First-principles data

Task: estimate the HSE06+D3(BJ) result for Sb substituting for S (site 3 of 4) in Pt4S4Se3Te (Pm) (1 of 8 replaced).
Answer: DOS near EF (about ±0.4 eV) 0.144 states/eV per atom

Task: estimate the MACE-MPA-0 (machine-learned potential) result for PtNiSi (P4/nmm).
Answer: C44 28.98 GPa, Poisson's ratio (Voigt–Reuss–Hill average) 0.402, longitudinal sound velocity vl (polycrystalline) 4.606 km/s, polycrystalline transverse sound velocity 1.867 km/s and θD from the mean sound velocity 268.6 K

Q: What does DFT-PBEsol give for the (1 0 0) surface of MnBiS2Br (C2/m) (12.5-Å-thick slab) (remark: not the ground state)?
A: The surface energy is 0.44 J/m^2.

Q: What does DFT-HSE06 give for a neutral Au vacancy (14-fold site) in CaPd2Au10 (P-1) (26-site supercell)?
A: The DOS near EF (about ±0.4 eV) is 0.262 states/eV per atom.

Task: estimate the r2SCAN+rVV10 result for Sc substituting for Zn in ilmenite-type zinc tin trioxide (1 of 8 replaced).
Answer: substitutional energy -4.17 eV

Q: What does r2SCAN+rVV10 give for Cl substituting for O (site 2 of 4) in TeSO4 (Cc) (1 of 16 replaced)?
A: The total magnetic moment per cell is 1 Bohr magnetons and the highest spin moment of any atom is 0.181 Bohr magnetons.

Q: What does r2SCAN+rVV10 give for the (110) surface of FeSi2 (Fm-3m) (7.6 Å film)?
A: The work function Φ is 4.90 eV.
Experimentally, FeSi2 (Cmce) has a work function of 4.7 eV (film, ultraviolet photoelectron spectroscopy).

Q: What does optB88-vdW give for the (0 0 1) surface of CaIn2Ir4Sn4 (I-42m) (14.5-Å-thick slab) (remark: doubtful: it includes the strain energy of another functional's geometry)?
A: The surface energy is 1.43 J/m^2.

Q: What does DFT-HSE06 give for MoCrAs3P (Cm)?
A: The formation energy per atom is -0.14 eV atom⁻¹.

Task: estimate the r2SCAN+SOC result for Cs3KAg2SbAs (Pm).
Answer: directional harmonic mean hole mass ⟨1/mh*⟩⁻¹ 1.779 m_e

Task: estimate the r2SCAN+rVV10 result for the (1 0 0) surface of K2CuVS4 (Fddd) (5.3-Å-thick slab).
Answer: highest spin moment of any atom 1.742 Bohr magnetons

Q: What does DFT (LDA) give for the (11-20) surface of BaAg2 (P6/mmm) (14.4-Å-thick slab)?
A: The computed energy gap is 0.00 eV.